First-principles data

Calculations on Pd4Si [Cmmm] with HSE03 yield a near-Fermi-level density of states (DOS, window half-width ≈ 0.2 eV) of 0.305 states/eV per atom.

With DFT-r2SCAN, we obtain for PtPdGeSi [Pmc21] (constrained to the CoPtGeSi lattice) a near-Fermi-level density of states (DOS, window half-width ≈ 0.2 eV) of 0.212 states/eV per atom.

With AM05, we obtain for Mn3Al2Hf [P4/mmm] (shear strain of +5.4% between the [100] and [001] directions) a near-Fermi-level density of states (DOS, window half-width ≈ 0.2 eV) of 1.079 states/eV per atom, a near-EF spin polarization of -38.08 % and a maximum local spin moment of 2.753 μB.

With MS-B86bl, we obtain for SrYAl4 [I-4m2] a near-Fermi-level density of states (DOS, window half-width ≈ 0.2 eV) of 0.633 states/eV per atom.

With DFT-r2SCAN, we obtain for CrC [Fm-3m] ((110) in-plane biaxial strain of -0.8%) a near-Fermi-level density of states (DOS, window half-width ≈ 0.2 eV) of 0.516 states/eV per atom, an average vF of 2.580 10⁵ m/s, a near-EF spin polarization of 74.55 %, a maximum local spin moment of 1.999 μB, a strain energy of 1.571 meV/atom and an avg. in-plane stress (+ = tension) of -3.623 GPa.

With DFT-r2SCAN, we obtain for SnGaCu [F-43m] a near-Fermi-level density of states (DOS, window half-width ≈ 0.2 eV) of 0.335 states/eV per atom, an average vF of 11.85 10⁵ m/s, an isotropic shear modulus μ (Hill approximation) of 25.23 GPa, a Young's modulus E in the Hill approximation of 68.38 GPa, an elastic stiffness coefficient c11 of 110.8 GPa and an elastic stiffness coefficient c12 of 62.55 GPa.

Calculations on SnPd [Cmcm] with DFT-r2SCAN yield a near-Fermi-level density of states (DOS, window half-width ≈ 0.2 eV) of 0.362 states/eV per atom and an average vF of 8.100 10⁵ m/s.

Calculations on AlTa [P213] (constrained to the TaSi lattice) with LAK yield a near-Fermi-level density of states (DOS, window half-width ≈ 0.2 eV) of 0.673 states/eV per atom.

With rev-vdW-DF2, we obtain for Zn2La3 [Immm] a near-Fermi-level density of states (DOS, window half-width ≈ 0.2 eV) of 1.322 states/eV per atom.

With WC, we obtain for AlTiLaGe2 [I-4m2] (remark: doubtful: the average over energy may be far from the value at the Fermi level itself, and can even change the other way) a near-Fermi-level density of states (DOS, window half-width ≈ 0.2 eV) of 0.737 states/eV per atom.

Calculations on Co2Pd3Mg [P-3m1] with DFT-HSE06 yield a near-Fermi-level density of states (DOS, window half-width ≈ 0.2 eV) of 0.207 states/eV per atom, a near-EF spin polarization of -19.66 % and a maximum local spin moment of 2.158 μB.

With DFT-HSE06, we obtain for AuSnAs [P3m1] a near-Fermi-level density of states (DOS, window half-width ≈ 0.2 eV) of 0.418 states/eV per atom and an average vF of 10.15 10⁵ m/s.

With DFT-r2SCAN, we obtain for Pd3TeSe5 [P3m1] (constrained to the Pt3TeSe5 lattice) a near-Fermi-level density of states (DOS, window half-width ≈ 0.2 eV) of 0.417 states/eV per atom.

Calculations on BaMgSi [P4/nmm] with M06-SX yield a near-Fermi-level density of states (DOS, window half-width ≈ 0.2 eV) of 0.461 states/eV per atom.

With WC, we obtain for Ir4TiSc3 [P4/mmm] a near-Fermi-level density of states (DOS, window half-width ≈ 0.2 eV) of 0.441 states/eV per atom.

Calculations on W3TiCN3 [P4mm] (on the lattice of Hf3TiCN3) with DFT (LDA) yield a near-Fermi-level density of states (DOS, window half-width ≈ 0.2 eV) of 0.522 states/eV per atom.

Calculations on CuAl2-type CuIn2 [I4/mcm] with vdW-DF-cx yield a near-Fermi-level density of states (DOS, window half-width ≈ 0.2 eV) of 0.384 states/eV per atom.

With WC, we obtain for AlCuCoHf [Pmm2] a near-Fermi-level density of states (DOS, window half-width ≈ 0.2 eV) of 0.686 states/eV per atom and an average vF of 3.557 10⁵ m/s.

With DFT-HSE06, we obtain for ZnRh2Mo [P4/mmm] a near-Fermi-level density of states (DOS, window half-width ≈ 0.2 eV) of 0.450 states/eV per atom, an average vF of 6.913 10⁵ m/s, an isotropic shear modulus μ (Hill approximation) of 118.4 GPa, a Young's modulus E in the Hill approximation of 304.1 GPa, an elastic stiffness coefficient c11 of 427.5 GPa and an elastic stiffness coefficient c12 of 123.2 GPa.

Calculations on NiPd4 [I4/mmm] (uniaxial [110] strain of +2%) with r²SCAN-L yield a near-Fermi-level density of states (DOS, window half-width ≈ 0.2 eV) of 1.274 states/eV per atom, a near-EF spin polarization of -44.85 % and a maximum local spin moment of 0.952 μB.

Calculations on Ti2W7 [P-3m1] with optB88-vdW yield a near-Fermi-level density of states (DOS, window half-width ≈ 0.2 eV) of 0.740 states/eV per atom.

With revTPSS, we obtain for WMoRu2 [Pmmm] (on the lattice of WMoPt2) a near-Fermi-level density of states (DOS, window half-width ≈ 0.2 eV) of 1.205 states/eV per atom and an average vF of 4.335 10⁵ m/s.

With DFT-r2SCAN, we obtain for Ir2HfB2 [I4/mmm] (constrained to the HfCo2B2 lattice) a near-Fermi-level density of states (DOS, window half-width ≈ 0.2 eV) of 0.351 states/eV per atom.

With DFT (LDA), we obtain for InPtAl5 [P4/mmm] a near-Fermi-level density of states (DOS, window half-width ≈ 0.2 eV) of 0.400 states/eV per atom.

Calculations on Zn2ScBaGe2 [P-3m1] with AM05 yield a near-Fermi-level density of states (DOS, window half-width ≈ 0.2 eV) of 0.443 states/eV per atom.

Calculations on ZrTaMo2 [Fm-3m] (on the lattice of ZrTaNb2) with SCAN yield a near-Fermi-level density of states (DOS, window half-width ≈ 0.2 eV) of 1.296 states/eV per atom and an average vF of 4.719 10⁵ m/s.

With DFT-PBEsol, we obtain for AgPd3Hf2 [P4mm] (uniaxial [001] strain of +0.5%) a near-Fermi-level density of states (DOS, window half-width ≈ 0.2 eV) of 0.373 states/eV per atom, a strain energy of 0.298 meV/atom and an applied uniaxial stress (σ > 0 for tension) of 0.994 GPa.

With rMS-RPBEl, we obtain for fcc Ir (uniaxial [110] strain of +1.6%) a near-Fermi-level density of states (DOS, window half-width ≈ 0.2 eV) of 0.884 states/eV per atom, an average vF of 8.021 10⁵ m/s, a free-carrier plasma energy averaged over all directions of 10.66 eV, a ρ0λ averaged over transport directions of 3.731 10⁻¹⁶ Ω m², a strain energy of 6.836 meV/atom and an applied uniaxial stress (σ > 0 for tension) of 9.629 GPa. In the lab, Ir (Fm-3m) shows a product of resistivity and mean free path of 3.8 10⁻¹⁶ Ω m² (film, 295 K, by Fuchs' model, Fuchs-Sondheimer fit of resistivity against thickness).

With DFT-HSE06, we obtain for Ir2TaHf [Pm] a near-Fermi-level density of states (DOS, window half-width ≈ 0.2 eV) of 0.455 states/eV per atom and an average vF of 4.561 10⁵ m/s.

Calculations on Ni4Mn3Co [P4/mmm] with DFT (LDA) (remark: not the ground state) yield a near-Fermi-level density of states (DOS, window half-width ≈ 0.2 eV) of 1.540 states/eV per atom, a near-EF spin polarization of -0.87 % and a maximum local spin moment of 1.632 μB.

Calculations on cubic GaFeMn2 ((001) in-plane biaxial strain of -1%) with DFT-r2SCAN yield a near-Fermi-level density of states (DOS, window half-width ≈ 0.2 eV) of 0.651 states/eV per atom, an average vF of 2.290 10⁵ m/s, a near-EF spin polarization of 35.87 %, a maximum local spin moment of 3.309 μB, a strain energy of 0.443 meV/atom and an avg. in-plane stress (+ = tension) of -0.623 GPa.

With AM05, we obtain for BaMgGa3 [I-4m2] a near-Fermi-level density of states (DOS, window half-width ≈ 0.2 eV) of 0.354 states/eV per atom.